formula	symmetry	case	theory	remark	result	measured
O2 Sn1	P6_222	-	rigid-ion Morse (force field)	-	energy relative to the R32 phase -95.76 meV/atom	-
Hf1 O8 Sn1 Ti2	P2	-	DFT (PBEsol)	-	formation enthalpy -2.90 eV atom⁻¹	-
MnCo7	P4/mmm	+1.5% uniaxial strain along [100]	PET-OMat-S (machine-learned potential)	-	strain-induced change in total energy 0.987 meV/atom; uniaxial normal stress (compression negative) 1.870 GPa	-
Au1 Pd1	R-3m	-	DFT (PBEsol)	doubtful	density of states within about 0.2 eV of the Fermi energy 0.656 states/eV per atom	-
C7 Ge5	P3m1	-1% biaxial strain in the (0001) plane	rVV10	-	unit-cell edge length a 2.950 Å; unit-cell parameter c 18.63 Å; crystal density 5.290 g/cm3; average nearest-neighbour interatomic distance 1.822 Å; distance from carbon to the closest atom in its first coordination shell 1.493 Å; maximum distance from C to its first-shell neighbors 1.929 Å	-
Cd4PTe2Br	Pmm2	+2.4% uniaxial strain along [100], other dimensions held	PW91	-	electron effective mass m* 0.07 m0	-
Pb4 Se4 Sn1 Te1	R3m	-	MACE-MPA-0 (machine-learned potential)	doubtful: it includes the strain energy of another functional's geometry	formation enthalpy -0.52 eV atom⁻¹	-
Be2 Cd3 S4 Te1	I-4m2	-	PET-OMat-S (machine-learned potential)	-	bulk modulus B 61 GPa	-
Cs2 F6 In1 Na1	Fm-3m	-	PET-MAD-S 1.6 (machine-learned potential)	-	volume 17.5 A^3/atom	volume 17.65 Å³/atom (diffraction)
Pb1 S2 Zn1	P-6m2	-	r2SCAN+rVV10	doubtful	electron effective mass m* 0.91 m0	-
KScZr2O6	P4/mmm	-	DFT (PBE)	-	volume 13.7 A^3/atom	-
Fe3 Ni2	P4/mmm	+0.75% biaxial strain in the (100) plane	EAM (force field)	-	volume 11.6 A^3/atom	-
ordered MoSe0.25Te1.75	P3m1	+0.5% uniaxial strain along [1-100]	DFT-LDA	-	directional harmonic mean hole mass ⟨1/m_h*⟩⁻¹ 1.179 m0; strain-induced change in total energy 0.245 meV/atom; uniaxial normal stress (compression negative) 0.650 GPa	-
calcite-type CdCO3	-	-	PBE+U	-	volume 11.9 A^3/atom	volume 11.39 Å³/atom (diffraction)
Ag3Cu3N2	P-4m2	-	DFT (PBE)	-	unit-cell edge length a 4.092 Å; unit-cell parameter c 8.158 Å; crystal density 6.590 g/cm3; average nearest-neighbour interatomic distance 2.008 Å; distance from copper to the closest atom in its first coordination shell 1.898 Å; maximum distance from Cu to its first-shell neighbors 2.046 Å	-
Be1 K1 Sb1	P6_3mc	-	DFT (PBEsol)	doubtful	total (electronic + ionic) dielectric constant 10.9	-
Cd2 Mg1 O4 Zn1	R3m	-	SevenNet-0 (machine-learned potential)	-	Hill shear modulus 26.94 GPa; VRH Young's modulus 74.25 GPa; second-order elastic constant C11 141.3 GPa; second-order elastic constant C12 73.89 GPa; second-order elastic constant C13 75.64 GPa; second-order elastic constant C33 190.7 GPa	-
Au1 Cd1 Lu6	Pm-3	at 6 GPa	DFT (PBE)	-	volume 23.6 A^3/atom	-
Pb1 Se1 Sn1 Te1	R3m	at 3 GPa	DFT-LDA	-	volume 27.3 A^3/atom	-
rutile HfO2	P42/mnm	+3% uniaxial strain along [110]	CHGNet 0.3.0 (machine-learned potential)	-	strain-induced change in total energy 11.46 meV/atom; uniaxial normal stress (compression negative) 9.386 GPa	-
ZrSiO4	Cmmm	-	PET-MAD-S 1.6 (machine-learned potential)	-	Hill shear modulus 136.0 GPa; VRH Young's modulus 345.6 GPa	ZrSiO4 (I41/amd): shear modulus 109.3 GPa (single crystal, 295 K, Voigt-Reuss-Hill average of measured adiabatic elastic constants); ZrSiO4 (zircon, I41/amd): Young's modulus 195 GPa (298 K)
Hf1 La1 N1 O2	I2_12_12_1	-	SevenNet-l3i5 (machine-learned potential)	-	volume 14.1 A^3/atom	-
ordered Hf0.5Ti0.5O2	Pmmn	at 8 GPa	optB88-vdW	-	volume 10.2 A^3/atom	-
MgHg7O8	P3m1	-	SevenNet-0 (machine-learned potential)	-	second-order elastic constant C44 8.88 GPa; ν_H 0.431; speed of sound (longitudinal, polycrystalline) 3.274 km/s; S-wave velocity of the polycrystalline material 1.137 km/s; Debye temperature (elastic) 147.9 K	-
Mg1 O3 Sn2	-	2D sheet	DFT-LDA	-	ionisation energy 4.99 eV	-
Hf1 Ni1 Pd1	Pnma	at 10 GPa	DFT (r2SCAN)	-	calculated electronic band gap 0.00 eV	-
Al2 As1 In1 N2	P3m1	-	optB88-vdW	-	volume 16.2 A^3/atom	-
Hf1 S2 Se2 Ti1	-	2D sheet, +1.6% uniaxial strain along a shortest lattice vector	DFT (PBE)	-	calculated electronic band gap 0.15 eV	-
S2 Ta1	-	2D sheet	DFT (PBEsol)	-	unit-cell edge length a 3.329 Å; average nearest-neighbour interatomic distance 2.461 Å; vertical height h between the lowest and highest atoms 3.073 Å	-
Bi1 Li6 P1	P-6m2	+0.75% biaxial strain in the (0001) plane	DFT (PBEsol)	-	strain-induced change in total energy 0.588 meV/atom; mean biaxial stress (tension positive) 0.696 GPa	-
B3 Ga1 P4	P-43m	-	SCAN	-	electron effective mass m* 0.25 m0	-
C1 Ga1 Ge1 Ta1	P3m1	-	PET-OMat-S (machine-learned potential)	without LO-TO splitting	ω_max(Γ) 815 cm-1	-